Calculated properties

At the PET-OMat-S (machine-learned potential) level, the V-Ru-Cu compound VRuCu₂ (#123) shows a Hill-averaged shear modulus G_H of 89.82 GPa, a polycrystalline Young's modulus (Hill) of 234.0 GPa, a C11 of 299.4 GPa, a C12 of 199.8 GPa, a C13 of 133.8 GPa and a C33 of 264.5 GPa.
At the PBEsol level, Sc2FeSn4Ge2 (I4/mmm) shows a Hill-averaged shear modulus G_H of 30.87 GPa, a polycrystalline Young's modulus (Hill) of 82.31 GPa, a C11 of 113.3 GPa, a C12 of 64.03 GPa, a C13 of 56.55 GPa and a C33 of 166.2 GPa.
When Fe (Im-3m) is measured, the Young's modulus is 212 GPa (polycrystal, 293 K, flexural resonance) and the Poisson's ratio is 0.3 (298 K). When Fe (α bcc, Im-3m) is measured, the shear modulus is 82 GPa. At the EAM (force field) level, A15 Fe (#223) shows a Hill-averaged shear modulus G_H of 52.92 GPa, a polycrystalline Young's modulus (Hill) of 140.5 GPa, a C11 of 281.5 GPa, a C12 of 62.43 GPa, a C44 of 30.98 GPa and a Poisson's ratio ν_H in the Hill approximation of 0.327.
According to SevenNet-0+D3(BJ) (machine-learned potential), barium gallium oxide (Ba₃Ga₂O₆) (#167) has a Hill-averaged shear modulus G_H of 21.22 GPa, a polycrystalline Young's modulus (Hill) of 56.33 GPa, a C11 of 118.2 GPa, a C12 of 63.61 GPa, a C13 of 27.28 GPa and a C33 of 61.53 GPa.
At the PET-OMat-S (machine-learned potential) level, Ta8Ge (I4/mmm) shows a Hill-averaged shear modulus G_H of 48.04 GPa, a polycrystalline Young's modulus (Hill) of 132.3 GPa, a C11 of 220.7 GPa, a C12 of 181.1 GPa, a C13 of 143.9 GPa and a C33 of 239.7 GPa.
At the PET-OMat-S (machine-learned potential) level, Ga₅Al₃N₆As₂ (#8) shows a Hill-averaged shear modulus G_H of 66.35 GPa, a polycrystalline Young's modulus (Hill) of 169.7 GPa, a Poisson's ratio ν_H in the Hill approximation of 0.279, a Vickers hardness (empirical model) of 10.02 GPa, a longitudinal acoustic velocity (polycrystalline average) of 6.573 km s⁻¹ and a v_t (polycrystal) of 3.641 km s⁻¹.
According to MACE-MPA-0 (machine-learned potential), the Ni-Al-Sn compound NiAlSn (#216) has a Hill-averaged shear modulus G_H of 48.52 GPa, a polycrystalline Young's modulus (Hill) of 125.0 GPa, a C11 of 163.0 GPa, a C12 of 65.67 GPa, a C44 of 48.43 GPa and a Poisson's ratio ν_H in the Hill approximation of 0.288.
According to MACE-MPA-0+D3(BJ) (machine-learned potential), BiSb₃P₄Te₄ (#1) has a Hill-averaged shear modulus G_H of 9.49 GPa, a polycrystalline Young's modulus (Hill) of 24.88 GPa and a Poisson's ratio ν_H in the Hill approximation of 0.311.
According to PET-OMat-S (machine-learned potential), calcium lead selenide (Ca₃PbSe₄) (#139) has a Hill-averaged shear modulus G_H of 29.82 GPa, a polycrystalline Young's modulus (Hill) of 74.36 GPa, a max. Γ phonon freq. (computed cell) of 196.5 1/cm, an energy per atom referenced to the P4/mmm atomic arrangement of -2.494 meV per atom, a Poisson's ratio ν_H in the Hill approximation of 0.247 and a longitudinal acoustic velocity (polycrystalline average) of 4.276 km s⁻¹.
According to MACE-MPA-0 (machine-learned potential), hafnium aluminum oxide (Hf₂AlO) (#194) has a Hill-averaged shear modulus G_H of 59.93 GPa, a polycrystalline Young's modulus (Hill) of 158.4 GPa, a C11 of 196.4 GPa, a C12 of 106.8 GPa, a C13 of 129.2 GPa and a C33 of 218.0 GPa.
At the PBEsol level, MnGe₂SeTe₂ (#139) (remark: not the ground state) shows a Hill-averaged shear modulus G_H of 38.82 GPa, a polycrystalline Young's modulus (Hill) of 94.79 GPa, a C11 of 105.5 GPa, a C12 of 52.13 GPa, a C13 of 7.52 GPa and a C33 of 164.9 GPa.
According to PET-MAD-S 1.6 (machine-learned potential), In8Bi2AsP3 (Pm) has a Hill-averaged shear modulus G_H of 15.77 GPa, a polycrystalline Young's modulus (Hill) of 42.83 GPa, a Poisson's ratio ν_H in the Hill approximation of 0.358, a longitudinal acoustic velocity (polycrystalline average) of 3.176 km s⁻¹, a v_t (polycrystal) of 1.494 km s⁻¹ and a Debye temperature from elastic constants of 170.6 K.
When Si (Fd-3m) is measured, the shear modulus is 64 GPa (300 K) and the Young's modulus is 179 GPa. At the CHGNet 0.3.0 (machine-learned potential) level, hexagonal diamond Si (#194) shows a Hill-averaged shear modulus G_H of 46.88 GPa, a polycrystalline Young's modulus (Hill) of 118.7 GPa, a C11 of 144.6 GPa, a C12 of 58.88 GPa, a C13 of 47.79 GPa and a C33 of 163.1 GPa.
At the BEEF-vdW level, SiSb₄Se₇ (#164) shows a Hill-averaged shear modulus G_H of 12.49 GPa, a polycrystalline Young's modulus (Hill) of 30.34 GPa, a C11 of 73.16 GPa, a C12 of 17.85 GPa and a C13 of 6.04 GPa.
At the optB88-vdW level, Pd₂TeSe₆ (#162) shows a Hill-averaged shear modulus G_H of 22.70 GPa, a polycrystalline Young's modulus (Hill) of 60.20 GPa, a C11 of 109.0 GPa, a C12 of 42.04 GPa, a C13 of 46.25 GPa and a C33 of 58.00 GPa.
According to PET-OMat-S (machine-learned potential), zirconium ruthenium cobalt germanide (ZrRuCoGe) (#216) has a Hill-averaged shear modulus G_H of 40.10 GPa, a polycrystalline Young's modulus (Hill) of 111.9 GPa, a C11 of 206.7 GPa, a C12 of 163.6 GPa, a C44 of 60.69 GPa and a Poisson's ratio ν_H in the Hill approximation of 0.395.